Simulation summary

rubidium tellurite in P321 (+0.75% biaxial strain in the (0001) plane) was studied in PET-OMAD-S (machine-learned potential), where its average volume per atom equals 23.3 Å^3/atom. Experimentally, unstrained Rb2TeO3 (C2/m) has a volume of 22.73 Å³/atom (diffraction).
Within GFN1-xTB (tight binding), Bi₄Se₃ in R-3m is found to have an average volume per atom of 27.4 Å^3/atom. When it is measured, the volume is 30.08 Å³/atom (diffraction).
Within MACE-MPA-0 (machine-learned potential), Sr4BeCdP2As2 in Pm is found to have an average volume per atom of 28.6 Å^3/atom.
GaAl3As3Sb in R3m was studied in HSE06, where its average volume per atom equals 24.4 Å^3/atom.
chalcopyrite BeSiAs₂ in I-42d was studied in r2SCAN, where its average volume per atom equals 18.9 Å^3/atom.
Within SevenNet-0+D3(BJ) (machine-learned potential), β-magnesium silicide is found to have an average volume per atom of 20.6 Å^3/atom. In the lab, it shows a volume of 21.34 Å³/atom (diffraction).
Within MACE-MPA-0 (machine-learned potential), Sn₂Zn₃Te₅ in I-4m2 is found to have an average volume per atom of 36.1 Å^3/atom.
ordered Mg₀.₂Cd₀.₈Se₀.₆S₀.₄ in C2 was studied in PBEsol+D3(BJ), where its average volume per atom equals 26.0 Å^3/atom.